compound; space group; case; functional; result; observed
Hf2PtS5Se; -; 2D slab, -1% in-plane uniaxial strain perpendicular to the shortest lattice vector; DFT-PBE; "strain energy 0.668 meV atom⁻¹; uniaxial stress (tension positive) -0.523 N/m"; -
Re3Co3Pt2; #187; -; DFT-PBEsol; "mass per unit volume 17.82 g/cc; average distance from each atom to its closest neighbor 2.577 Å; a-axis lattice constant 5.383 Å; c 4.179 Å; mean distance d_avg of the 12 nearest atoms from the Co site 2.640 Å"; -
NbCrC; #129; -; DFT (LDA); calculated energy band gap 0.00 eV; -
NiW; #166; at the lattice parameters of NiFe; MS2; "density of states within about 0.2 eV of the Fermi energy 0.824 states/eV per atom; average electron speed at the Fermi level 5.536 10⁵ m/s; largest local magnetic moment (spin contribution) 0.000 μ_B"; -
La2CoSnO6; #225; pressure: 10 GPa; PET-OMat-S (machine-learned potential); average volume per atom 12.1 A^3/atom; -
Sr2ZrTiO6; #123; -; r2SCAN+rVV10; average volume per atom 13.1 A^3/atom; -
ScH2Cl; #191; -; DFT-PBEsol; average volume per atom 13.0 A^3/atom; -
double perovskite Cs2AgInF6; Fm-3m; -; PBE0; calculated energy band gap 4.76 eV; -
Pb2HfTiO6; #225; -; DFT-PBE; conduction-band effective mass 0.83 m_0; -
FePtPd6; #123; -; DFT-PBE; net magnetic moment μ 0.61 μB/atom; -
CuNi; P-6m2; -; EAM (force field); average volume per atom 11.5 A^3/atom; -
ordered In0.25Ga0.75P; #160; biaxially strained by +1.6% in the (11-20) plane; r2SCAN+rVV10; calculated lowest direct band-gap energy E_dir 1.254 eV; -
CuCoNi2Al4; Pmmm; -; PET-OMat-S (machine-learned potential); "Hill-averaged shear modulus G_H 66.97 GPa; modulus of elasticity (Hill average) 174.8 GPa"; -
CdZn2Te3; I-4m2; +4.5% shear strain between [001] and [110]; HSEsol; calculated energy band gap 1.76 eV; -
Pt2Si; #194; -; DFT-PBEsol; average volume per atom 14.6 A^3/atom; Pt2Si (I4/mmm): volume = 15.49 Å³/atom (diffraction)
ordered Si0.5Sn0.5; #156; -; HSE06@PBE; calculated lowest direct band-gap energy E_dir 0.712 eV; -
HgZn3S3Se; #156; +1% [1-100] uniaxial strain; DFT-HSE06; calculated lowest direct band-gap energy E_dir 1.955 eV; -
ZnSiN2; #156; biaxially strained by -0.75% in the (0001) plane; GW (G₀W₀@PBE); calculated lowest direct band-gap energy E_dir 2.043 eV; -
ordered InTe0.5S0.5; #69; biaxially strained by +2% in the (100) plane; DFT-PBE; average volume per atom 31.9 A^3/atom; -
Si4Ge3C; #215; +1% [111] uniaxial strain; DFT-PBE; "density of states within about 0.2 eV of the Fermi energy 0.059 states/eV per atom; strain energy 1.017 meV atom⁻¹; uniaxial stress (tension positive) 1.804 GPa"; -
PbBi5; #189; pressure: 4.5 GPa; DFT-PBEsol; "a-axis lattice constant 5.969 Å; c 5.472 Å; mass per unit volume 12.31 g/cc; average distance from each atom to its closest neighbor 3.382 Å; min. Pb–1NN distance 3.386 Å; longest Pb–neighbour distance in the first coordination sphere 3.446 Å"; -
VPtTe4; P2/m; -; DFT-PBE; "density of states within about 0.2 eV of the Fermi energy 0.586 states/eV per atom; degree of spin polarisation around E_F 46.25 %; largest local magnetic moment (spin contribution) 1.548 μ_B"; -
cuprite (Cu2O); -; -; DFT (LDA); average volume per atom 12.2 A^3/atom; volume = 12.96 Å³/atom (diffraction)
ordered GaP0.8As0.2; #160; -; DFT-PBE; average volume per atom 21.8 A^3/atom; -